Task: estimate the PBEsol result for PbH4 (space group Cmcm).
Answer: theoretical band-gap energy 0.00 eV

Q: What does LDA give for GaAlInSb3 (space group Cm)?
A: The theoretical band-gap energy is 0.18 eV.

Q: What does PBE0@PBE give for BaCaHf2O6 (space group P4/mmm)?
A: The theoretical band-gap energy is 6.17 eV.

Q: What does B3LYP give for B4NP3 (space group Pmm2)?
A: The theoretical band-gap energy is 2.37 eV.

Q: What does LDA give for A15 PbV3 (+1.6% [111] uniaxial strain)?
A: The theoretical band-gap energy is 0.00 eV.
When unstrained PbV3 (A15, Pm-3n) is measured, the band gap is 0 eV (a metal, no gap).

Task: estimate the PBE0 result for GeSiO4 (space group I-4) (-3% biaxial strain in the (001) plane).
Answer: theoretical band-gap energy 7.22 eV

Task: estimate the HSE06@PBE result for Sn5MgO6 (space group Pm).
Answer: theoretical band-gap energy 1.11 eV

Q: What does r2SCAN give for ordered ZnSe0.5Te0.5 (space group P3m1) (pressure: 8 GPa)?
A: The theoretical band-gap energy is 1.27 eV.
Experiment gives ZnSe0.5Te0.5 (alloy, F-43m) at ambient pressure a band gap of 2.12 eV.

Q: What does revTPSS give for BAlP2 (space group R3m)?
A: The theoretical band-gap energy is 0.53 eV.

Q: What does PBE give for GaIn2ScO6 (space group R3) ((0001)-plane biaxial strain: +0.75%)?
A: The theoretical band-gap energy is 2.31 eV.

Task: estimate the PBEsol result for GeSi2O6 (space group C2) ((001)-plane biaxial strain: +2%).
Answer: theoretical band-gap energy 4.61 eV

Task: estimate the PBEsol result for CoIr (space group R-3m) (under biaxial strain of +1% in the (0001) plane, other dimensions fixed).
Answer: theoretical band-gap energy 0.00 eV

Q: What does LDA give for ordered In0.25Ga0.75Te (space group P3m1) ((0001)-plane biaxial strain: -1%) (remark: doubtful: the gap is so narrow that the bands may be crossed or inverted)?
A: The theoretical band-gap energy is 0.05 eV.

Q: What does PBEsol give for ReMgSrBaO6 (space group F-43m) (+1.5% [001] uniaxial strain)?
A: The theoretical band-gap energy is 0.00 eV.

Q: What does PBEsol give for Nb2Zr4C3N3 (space group P-3m1) (+1.2% [11-20] uniaxial strain)?
A: The theoretical band-gap energy is 0.00 eV.

Task: estimate the HSE06@PBE result for alpha-Si3N4 (space group P31c).
Answer: theoretical band-gap energy 6.09 eV
Measurements on it find an optical gap of 5.6 eV (powder, diffuse reflectance edge).

Task: estimate the vdW-DF-C09 result for ordered ZnS0.5Se0.5 (space group P3m1).
Answer: theoretical band-gap energy 1.67 eV

Task: estimate the PBE result for MgNbSc2 (space group Pmm2) (at 8 GPa).
Answer: theoretical band-gap energy 0.00 eV

Task: estimate the HSE06@PBE result for Cs2SiP2 (space group Ibam) (-1.5% uniaxial strain along [010]).
Answer: theoretical band-gap energy 2.08 eV

Q: What does LDA give for SnWO5 (space group Cc) (at 2 GPa)?
A: The theoretical band-gap energy is 1.59 eV.

Q: What does r2SCAN give for ordered In0.5Ga1.5O3 (space group Cm)?
A: The theoretical band-gap energy is 2.26 eV.
Measurements on In0.5Ga1.5O3 (alloy) find a band gap of 4.55 eV (PLD film).

Task: estimate the PBE+D3 result for Hg2H (space group P-3m1).
Answer: theoretical band-gap energy 0.00 eV

Q: What does HSEsol give for ZrSc2PbO6 (space group R32) (pressure: 16 GPa)?
A: The theoretical band-gap energy is 3.05 eV.

Q: What does HSE06@PBE give for Ga3In2P3As2 (space group Cm) ((100)-plane biaxial strain: -2.25%)?
A: The theoretical band-gap energy is 1.28 eV.

Task: estimate the HSE06 result for rock-salt lithium bromide (space group Fm-3m) (pressure: 1 GPa).
Answer: theoretical band-gap energy 6.38 eV
In the lab, LiBr (Fm-3m) at ambient pressure shows a band gap of 7.9 eV.

Q: What does PBE+D3(BJ) give for K3Cl2Br (space group P-6m2)?
A: The theoretical band-gap energy is 4.53 eV.

Task: estimate the HSE06 result for ordered Si0.5Ge0.5 (space group Imm2) (using the SiSn cell parameters).
Answer: theoretical band-gap energy 0.00 eV
Experimentally, Si0.5Ge0.5 (alloy, amorphous) has an optical gap of 1.45 eV (film, hydrogenated a-Si,Ge:H, about 50 at.% Ge, glow discharge, Tauc plot).

Task: estimate the HSE06@PBE result for Hf2N2S (space group P63/mmc) (under biaxial strain of -4.5% in the (0001) plane, other dimensions fixed).
Answer: theoretical band-gap energy 1.92 eV

Task: estimate the PBE result for Mo2Co3Ni3 (space group P4mm) (on the lattice of Fe2Co3Ni3).
Answer: theoretical band-gap energy 0.00 eV

Task: estimate the RPBE result for NiPtSi2 (space group P4mm).
Answer: theoretical band-gap energy 0.00 eV

Q: What does HSE06@PBE give for SnGeSi2O8 (space group P3) (at 8 GPa)?
A: The theoretical band-gap energy is 4.90 eV.

Task: estimate the HSE06@PBE result for ZnCd2MgS4 (space group P3m1).
Answer: theoretical band-gap energy 2.69 eV